formula & symmetry & theory & result & measured \\
\hline
olivine-type Tm$_{2}$ZnS$_{4}$ & - & r2SCANh & unit-cell edge length a 13.296 Å; length of lattice vector b 7.739 Å; c lattice constant 6.255 Å & a = 13.308, b = 7.769, c = 6.285 Å (diffraction, on the paper's own axes) \\
intermetallic Cu$_{6}$Sn$_{5}$ & C2/c & HSE06, corrected for spin-orbit coupling & E$_{f}$ 0.0 eV/atom & formation enthalpy = -77.4 kJ/mol (η', 298 K) \\
rock-salt uranium(II) oxide & - & optB88-vdW & volume 14 A^3/atom & volume = 14.89 Å³/atom (diffraction) \\
K$_{2}$CuIn$_{3}$Se$_{6}$ (potassium copper indium selenide) & C2/c & revPBE & calculated bandgap 0.7 eV & - \\